Computed values

formula; symmetry; system; method; calculated energy band gap [eV]; observed
2H-CuScO2; P63/mmc; -; hybrid DFT (HSE06); 3.70; CuScO2 (3-layer polytype, R-3m): optical gap 3.88 eV (powder, UV-vis absorption spectra)
CaAsS3; P21/c; -; hybrid DFT (HSE06); 3.19; -
EuWB4; Cmmm; -; DFT (r2SCAN); 0.00; -
BaNb6O16; Amm2, orthorhombic; -; hybrid DFT (HSE06); 3.04; -
NaZrCl4; P-1, triclinic; -; HSE06+D3; 1.44; -
costibite cobalt sulfoantimonide; Pmn2_1, orthorhombic; -; hybrid DFT (HSE06); 0.61; CoSbS (Pbca): band gap 0.62 eV (single crystal, 10 K, absorption edge in optical conductivity)
TeOF2; P4_1, tetragonal; -; hybrid DFT (HSE06); 5.94; -
K2Mg3AgSb3; P-62m, hexagonal; -; DFT (r2SCAN); 0.34; -
BaNiBeP2; I-4m2; -; DFT-PBEsol; 0.00; -
Nb3O7I; Ama2, orthorhombic; NSP calculation; r2SCAN+rVV10; 1.08; -
Na2ZnGeO4; Pc, monoclinic; -; r2SCAN+rVV10; 3.27; -
ordered Ba0.5Ca0.5I2; P2/c, monoclinic; -; r2SCAN+rVV10; 4.14; -
RbKO; P4/nmm, tetragonal; -; hybrid DFT (HSE06); 3.21; -
stannite-type Cu2HgSiTe4; -; -; hybrid DFT (HSE06); 0.85; -
Pt4PbSb3; Imm2, orthorhombic; -; DFT (r2SCAN); 0.00; -
K4Po2Te; R-3m, rhombohedral; -; hybrid DFT (HSE06); 1.49; -
MnIrB4; Pmm2, orthorhombic; -; r2SCAN+rVV10; 0.00; -
K2P2S6; Immm, orthorhombic; -; hybrid DFT (HSE06); 2.63; -
KCaRhH6; F-43m; -; DFT (LDA); 2.75; -
H3SI; R3m, rhombohedral; -; DD-r2SCANH with spin-orbit coupling; 5.33; -
t-barium tin tetrafluoride; -; -; hybrid DFT (HSE06); 4.40; -
tetragonal SiS2; I-42d; -; hybrid DFT (HSE06); 4.20; -
barium disulfide (BaS2); I4/mcm, tetragonal; -; G0W0 with spin-orbit coupling; 2.96; BaS2 (C2/c): band gap 2.72 eV (nanostructure, diffuse reflectance)
technetium(VII) fluoride (TcF7); Aea2, orthorhombic; -; hybrid DFT (HSE06); 3.30; -
Na2BiSbO6; R3, rhombohedral; -; hybrid DFT (HSE06); 3.18; -
NaThMnH6; F-43m; -; HSE06 with spin-orbit coupling; 3.22; -
GeSi3O8; C2; -; DD-r2SCANH with spin-orbit coupling; 9.73; -
ScMoGe; P4/nmm, tetragonal; -; DFT-PBEsol; 0.00; -
Na4BaAs2Se; I4/mcm, tetragonal; -; hybrid DFT (HSE06); 0.00; -
Sr3SnS4; Pm-3m; -; hybrid DFT (HSE06); 0.86; -
magnesium silicon diphosphide (MgSiP2); P-4m2, tetragonal; -; DFT (r2SCAN); 1.00; MgSiP2 (I-42d): band gap 2.2 eV
Sr2ScTaO6; P2_1/c, monoclinic; -; GW (G₀W₀@r2SCAN); 5.79; -